DFT results

formula; symmetry; case; theory; remark; result; observed
RbMg4PAs2; P4/mmm, No. 123; -; optPBE-vdW; -; "reciprocal of the direction-averaged inverse hole effective mass 0.751 m_e; G_Hill 17.71 GPa; polycrystalline Young's modulus (Hill) 44.28 GPa; stiffness matrix element C11 83.80 GPa; stiffness matrix element C12 14.07 GPa"; -
CdSnS2; P4/mmm, No. 123; -; PBEsol; -; lowest zone-center optical phonon frequency (negative if imaginary) 52.46 1/cm; -
RbKSe; P42/mmc, No. 131; -; PBEsol; -; CBM effective mass 0.31 m_e; -
In3Ga2P3Sb2; R3m; -; PET-OMat-S+D3(BJ) (machine-learned potential); -; lowest zone-center optical phonon frequency (negative if imaginary) 18.48 1/cm; -
Ca2CdAl7; P4mm, No. 99; -; SG4; -; volume 20.9 Å3/atom; -
Ba2Au; R-3m, No. 166; lattice parameters set to Ba2Pt values; HSE06; -; "density of electronic states g(E) within roughly 0.2 eV on either side of the Fermi level 0.867 states/eV per atom; average Fermi velocity 4.059 10⁵ m/s"; -
bixbyite In2O3; Ia-3; -1.5% biaxial strain in the (111) plane; PBEsol; without LO-TO splitting; ω_max(Γ) 617 1/cm; unstrained In2O3 (cubic bixbyite, Ia-3): highest zone-centre phonon 636.2 cm⁻¹ (single crystal, 10 K, Raman spectroscopy)
Cd2Hg3S3Se2; Imm2; -1.2% biaxial strain in the (001) plane; PET-OMat-S (machine-learned potential); -; volume 27.9 Å3/atom; -
TaCo3; Fmmm; -; optB88-vdW; -; "density of electronic states g(E) within roughly 0.4 eV on either side of the Fermi level 1.255 states/eV per atom; spin polarization ratio near the Fermi energy -30.92 %; largest local magnetic moment (spin contribution) 0.877 Bohr magnetons"; -
ordered Mg0.4Zn0.6S0.8Te0.2; R3m, No. 160; -; PBEsol; doubtful: the gap is so narrow that the bands may be crossed or inverted; calculated bandgap energy 0.12 eV; -
ordered In0.25Ga0.75P0.5As0.5; P3m1, No. 156; -; revTPSS; doubtful: it includes the strain energy of another functional's geometry; E_form -0.25 eV per atom; -
As4Se3; R-3m, No. 166; at p = 1.5 GPa; rev-vdW-DF2; without LO-TO splitting; ω_max(Γ) 261 1/cm; -